Computed values

compound & symmetry & system & method & off-diagonal fraction κ$_{OD}$/κ$_L$ at 300 K (phonon Boltzmann transport, MLFF) [%] & 4-phonon scattering normalised by total scattering for heat-transporting modes at 300 K (phonon Boltzmann equation, MLFF) [%] & MLIP-BTE mean free path Λ$_{50}$ at 50% thermal conductivity accumulation at 300 K [nm] & aa component of the lattice thermal conductivity tensor at 300 K (phonon Boltzmann equation, ML interatomic potential) [W/(m K)] & lattice thermal conductivity along the b axis at 300 K from the Boltzmann transport equation with a machine-learning potential [W/(m K)] & lattice thermal conductivity along [001] at 300 K obtained by solving the BTE with MLIP force constants [W/(m K)] & experiment \\
\hline
Sc2O3 & R-3c & temperature: 300 & Boltzmann equation in PET-MAD, on a structure that the potential relaxed and DFT didn't & 4.00 & 4.0 & 43.7 & 14.82 & 14.82 & 16.60 & Sc2O3 (Ia-3): thermal conductivity = 17 W/(m K) (polycrystal, 300 K) \\
CdSe & P4$_2$/mnm & temperature: 300 & Boltzmann equation in PET-MAD, on a structure that the potential relaxed and DFT didn't & 3.29 & 28.5 & 36.8 & 2.17 & 2.17 & 2.94 & CdSe (hexagonal, P63mc): thermal conductivity = 6.9 W/(m K) (single crystal, along c, undoped); CdSe (hexagonal, point group 6mm, P63mc): thermal conductivity = 6.2 W/(m K) (single crystal, in the basal plane, 293 K) \\
Ag$_2$CdSnS$_4$ & I-4 & temperature: 300 & Boltzmann equation in PET-MAD, on a structure that the potential relaxed and DFT didn't & 20.90 & 33.5 & 11.0 & 0.59 & 0.59 & 0.52 & - \\
BiCuO$_2$ & P2$_1$/m & temperature: 300 & Boltzmann equation in PET-MAD, on a structure that the potential relaxed and DFT didn't & 4.16 & 8.1 & 37.5 & 4.74 & 6.04 & 3.46 & - \\